PW91 gives Nb$_4$CP$_3$ (space group Pmmm, No. 47) a density of states within about 0.2 eV of the Fermi level of 0.576 states/eV per atom.

rev-vdW-DF2 gives ZrReSe4 (space group P-6m2) a density of states within about 0.2 eV of the Fermi level of 0.623 states/eV per atom.

DFT (PBE) predicts that Ca$_3$HfCAs$_2$ (space group P-6m2, No. 187) (remark: doubtful) has a density of states within about 0.2 eV of the Fermi level of 0.329 states/eV per atom.

DFT (PBE) predicts that Mn$_2$FeNi (space group P2/m, No. 10) (remark: doubtful) has a density of states within about 0.2 eV of the Fermi level of 1.003 states/eV per atom, a mean Fermi velocity of 2.696 10⁵ m/s, a spin polarisation near the Fermi level of 20.07 % and a largest spin moment on one atom of 2.162 μB.

SCAN gives CrWN$_2$ (space group P-3m1, No. 164) (remark: doubtful) a density of states within about 0.2 eV of the Fermi level of 0.640 states/eV per atom and a mean Fermi velocity of 4.573 10⁵ m/s.

r²SCAN+rVV10 gives GaVS$_2$Se$_2$ (space group Pm, No. 6) a density of states within about 0.2 eV of the Fermi level of 0.403 states/eV per atom, a spin polarisation near the Fermi level of 41.81 % and a largest spin moment on one atom of 0.859 μB.

DFT (PBEsol) gives HfMoN$_2$ (space group P-6m2, No. 187) (+0.5% biaxial strain in the (11-20) plane) a density of states within about 0.2 eV of the Fermi level of 0.614 states/eV per atom, an energy relative to the unstrained cell of 0.750 meV/atom and a mean in-plane stress, positive in tension of 2.607 GPa.

DFT-LDA predicts that Ba2TaIrO6 (space group P4/mmm) (+1.5% biaxial strain in the (001) plane) has a density of states within about 0.2 eV of the Fermi level of 0.332 states/eV per atom, an energy relative to the unstrained cell of 8.276 meV/atom and a mean in-plane stress, positive in tension of 6.377 GPa.

DFT (PBE) gives NiFe (space group R-3m, No. 166) a density of states within about 0.2 eV of the Fermi level of 0.904 states/eV per atom, a mean Fermi velocity of 3.494 10⁵ m/s, a spin polarisation near the Fermi level of -60.87 % and a largest spin moment on one atom of 2.526 μB. Experiment gives NiFe (alloy, Fm-3m) an ordered moment of 2.6 μB (for Fe, neutron diffuse scattering).

PBE+D3(BJ) predicts that AgCuS$_2$ (space group P2$_1$/c, No. 14) (+1.5% biaxial strain in the (001) plane, other dimensions held) has a density of states within about 0.2 eV of the Fermi level of 0.401 states/eV per atom.

AM05 predicts that CoAg3 (space group R-3m) has a density of states within about 0.2 eV of the Fermi level of 0.806 states/eV per atom, a mean Fermi velocity of 4.013 10⁵ m/s, a spin polarisation near the Fermi level of -65.53 % and a largest spin moment on one atom of 1.765 μB.

AM05 gives Sc$_2$AgAl (space group F-43m, No. 216) a density of states within about 0.2 eV of the Fermi level of 1.377 states/eV per atom and a mean Fermi velocity of 1.548 10⁵ m/s.

PBE+D3(BJ) predicts that TiSSe (space group P2/m, No. 10) has a density of states within about 0.2 eV of the Fermi level of 0.244 states/eV per atom.

DFT (PBE) gives MgCNi3 (space group Pm-3m) a density of states within about 0.2 eV of the Fermi level of 0.884 states/eV per atom.

optB88-vdW predicts that Ti$_4$NbN$_5$ (space group C2/m, No. 12) (+2.25% biaxial strain in the (100) plane, other dimensions held) has a density of states within about 0.2 eV of the Fermi level of 0.471 states/eV per atom.

optB88-vdW gives TaTi2N3 (space group Cm) a density of states within about 0.2 eV of the Fermi level of 0.705 states/eV per atom.